Computed values

We ran vdW-DF-cx on hexagonal diamond Si [P63/mmc] and found that its volume is 20.6 Å³ per atom. As measured, Si (Fd-3m) has a volume of 20.02 Å³/atom (298 K, diffraction).

When Mn1 S3 Sb1 [R-3, no. 148] is calculated with r2SCAN+rVV10, the net magnetic moment is 0.00 μB per atom.

We ran WC on Ge2Si3C3Sn2 [P3m1] and found that its density of states within about 0.2 eV of the Fermi level is 0.167 states/eV per atom.

We ran GGA-PBEsol on ordered Zr0.5Ti0.5O2 [I-4m2, no. 119] (-2% biaxial strain in the (001) plane) (remark: without LO-TO splitting) and found that its highest zone-center phonon frequency is 696 cm⁻¹. Measurements on unstrained Zr0.5Ti0.5O2 (alloy, Pbcn) find a highest zone-centre phonon of 799 cm⁻¹ (Raman spectroscopy).

When Al1 Cd1 [Fd-3m, no. 227] is calculated with MACE-MPA-0 (machine-learned potential), the volume is 20.6 Å³ per atom.

When C1 Ge2 Te6 [C222, no. 21] is calculated with MACE-MPA-0 (machine-learned potential), the volume is 41.3 Å³ per atom.

When Ca2TiCrO6 [I4/mmm] is calculated with r²SCAN, the largest spin moment on one atom is 1.910 μB.

We ran HSE on ordered Ge0.375Si0.625 [Cm, no. 8] and found that its calculated band gap is 1.01 eV.

We ran SevenNet-0 (machine-learned potential) on corundum V2O3 [R-3c] (remark: doubtful: it relaxed to a cell whose proportions differ from the given one's by over 8%) and found that its volume is 10.7 Å³ per atom. In experiments on it, the volume is 9.88 Å³/atom (diffraction).

When YNbO4 (yttrium niobate) [P-4m2, no. 115] is calculated with HSE, the calculated band gap is 3.16 eV. Experimentally, YNbO4 (C2/c) has an optical gap of 4.3 eV (luminescence excitation spectrum).

We ran r²SCAN on Bi1 Nb1 Te4 [P2_1/m, no. 11] and found that its density of states within about 0.4 eV of the Fermi level is 0.659 states/eV per atom.

We ran r2SCAN+rVV10 on Hf5S8Se2 [P-3m1] and found that its calculated smallest direct gap is 1.591 eV.

We ran GGA-PBE on tetragonal barium carbide and found that its formation energy is 0.00 eV per atom. In experiments on it, the formation enthalpy is -0.259 eV/atom (298.15 K).

We ran GGA-PBEsol on As3 Bi1 Cd6 [R-3m, no. 166] and found that its density of states within about 0.2 eV of the Fermi level is 0.407 states/eV per atom.

We ran LDA on ordered Ga0.4Al0.6As [R3m, no. 160] and found that its calculated band gap is 1.08 eV.

When B2 Co1 Fe1 [Amm2, no. 38] (-1% uniaxial strain along [100]) is calculated with SevenNet-0 (machine-learned potential), the volume is 7.9 Å³ per atom.

We ran HSE06@PBE on Hf1 O1 S3 Sn1 [Cm, no. 8] (+1.2% uniaxial strain along [010]) and found that its calculated smallest direct gap is 1.454 eV.

When Bi1 Li1 O2 [P4mm, no. 99] (+1.5% biaxial strain in the (100) plane) is calculated with PBE0@PBE, the calculated band gap is 2.82 eV.

When InGaO3 [Cm] is calculated with MACE-MPA-0+D3(BJ) (machine-learned potential), the volume is 12.2 Å³ per atom. When InGaO3 (P63/mmc) is measured, the volume is 11.42 Å³/atom (diffraction).

We ran GGA-PBE on Co1 Pt1 Ru1 Si6 [Imm2, no. 44] and found that its volume is 14.7 Å³ per atom.

We ran GGA-PBEsol on Cd2MgS3 [P3m1] and found that its hole mass (harmonic mean over directions) is 0.395 m_e.

We ran GGA-PBEsol on AgIn [P-6m2] (-1% biaxial strain in the (11-20) plane) and found that its lattice constant a is 3.177 Å, its lattice constant c is 4.477 Å, its density is 9.338 g/cm³, its mean distance to the nearest neighbour is 2.896 Å, its shortest distance from Ag to its first shell of neighbours is 2.896 Å and its longest distance from Ag to its first shell of neighbours is 3.234 Å.

When Ag1 Co2 Cu1 F6 [P2_1/m, no. 11] is calculated with r²SCAN, the net magnetic moment is 0.00 μB per atom.

We ran GFN1-xTB (tight binding) on Bi6 Pb1 Te10 [R-3m, no. 166] (-0.75% biaxial strain in the (0001) plane) and found that its energy relative to the unstrained cell is 0.450 meV/atom and its mean in-plane stress, positive in tension is -0.322 GPa.